When InCuO (Cmme) is calculated with DFT-PBE (remark: doubtful), the density of electronic states g(E) within roughly 0.2 eV on either side of the Fermi level is 0.106 states/eV per atom.
When Y2ScGaN4 (yttrium scandium gallium nitride) (R3m) is calculated with PET-OMat-S+D3(BJ) (machine-learned potential), the cell volume per atom is 12.3 Å3/atom.
When olivine Mg2O4Si (at a pressure of 3 GPa) is calculated with PET-OMat-S (machine-learned potential), the cell volume per atom is 10.4 Å3/atom. As measured, Mg2O4Si (Pnma) at ambient pressure has a volume of 10.36 Å³/atom (295 K, diffraction).
When La2Ti2O7 (lanthanum titanium oxide) (Cmc21) (+3% biaxial strain parallel to (001)) is calculated with DFT-PBEsol, the strain-induced change in total energy is 15.56 meV/atom and the mean in-plane stress σ∥ (positive = tensile) is 6.649 GPa.
When InGaO3 (indium gallium oxide) (R3c) is calculated with GW (G0W0@PBE), the computed Eg (direct) is 3.178 eV. Measurements on InGaO3 (β-Ga2O3 type, C2/m) find a band gap of 3.3 eV (approximate).
We ran DFT-PBEsol on 19H-CSi (P3m1) (+2.25% biaxial strain parallel to (11-20)) and found that its computed Eg (direct) is 2.838 eV. When unstrained CSi (cubic, F-43m) is measured, the smallest direct gap is 6.0 eV (300 K).
We ran DFT-r2SCAN on Cu4SiCO6 (C2) (at 2 GPa) and found that its computed VBM–CBM gap is 1.68 eV.
When GeO8SiSn2 (Pm) is calculated with DFT-PBE (remark: doubtful: it includes the strain energy of another functional's geometry), the formation energy is -1.76 eV per atom.
When AlGa5N5P (P3m1) (sheared by +1.5% between the [1-100] and [11-20] axes) is calculated with DFT-PBEsol, the density of electronic states g(E) within roughly 0.4 eV on either side of the Fermi level is 0.051 states/eV per atom, the strain-induced change in total energy is 0.802 meV/atom and the shearing stress (τ) is 1.380 GPa.
We ran MACE-MPA-0 (machine-learned potential) on LiSbTe2 (R-3m) and found that its B0 is 28 GPa.
We ran MACE-MPA-0 (machine-learned potential) on Ba2NbSnO6 (P4/mmm) and found that its C44 is 70.06 GPa, its Poisson's ratio νH in the Hill approximation is 0.221, its longitudinal sound velocity vl (polycrystalline) is 5.634 km/s, its S-wave velocity of the polycrystalline material is 3.374 km/s and its Debye temperature from elastic wave velocities is 452.9 K.
When GeNi2Si (Pmc21) (+1.2% biaxial strain parallel to (001)) is calculated with DFT-PBEsol, the lattice parameter a is 3.466 angstrom, the unit cell dimension b is 5.693 angstrom, the unit-cell edge length c is 5.125 angstrom, the density ρ is 7.164 g/cc, the nearest-neighbor distance averaged over all atoms is 2.296 angstrom and the distance from germanium to the closest atom in its first coordination shell is 2.320 angstrom.